Calculated properties

According to r2SCAN meta-GGA, tetragonal B2Mn5Si (I4/mcm) has a modulus of rigidity (G) of 135 GPa and a Young's modulus E of 317 GPa.
According to HSE06, with r2SCAN's spin-orbit correction, NiAs2 (C2/c) has a computed band gap Eg in the photovoltaic cell of 1.19 eV. Measurements on NiAs2 (β, rammelsbergite, marcasite type, Pnnm) find a band gap of 0.05 eV (ceramic, thermal gap, approximate, from data at 400-500 K, resistivity vs temperature).
According to r2SCAN meta-GGA, SnWO4 (Pnna) has a volume of 14 A^3/atom. In the lab, SnWO4 (Pnna) shows a volume of 13.65 Å³/atom (diffraction).
According to r2SCAN meta-GGA, the (11-21) surface of MnPd5 (P-62m) has a surface formation energy of 1.6 J/m².
At the r2SCAN meta-GGA level, an orthorhombic B4Co2La2Rh3(133) slab (Fmmm) shows a work function φ of 3.5 eV.
At the derived from the RPA on the volume (on r2SCAN's orbitals) level, cubic Mg6O8Si (Fm-3m) shows a density calculated in the random-phase approximation of 3.505 g/cm^3.
According to r2SCAN meta-GGA, the (105) surface of WRu5Si4 (P4/mmm) has a work function φ of 5.0 eV.
At the HSE06 hybrid DFT level, tetragonal InKSe2 (I-42d) shows a computed direct gap Eg^dir of 2.34 eV, a ρ of 3.86 g/cm^3 and a ΔE vs. competing phases of 33 meV per atom. Experimentally, InKSe2 (C2/c) has a band gap of 2.71 eV (film, UV/visible spectroscopy).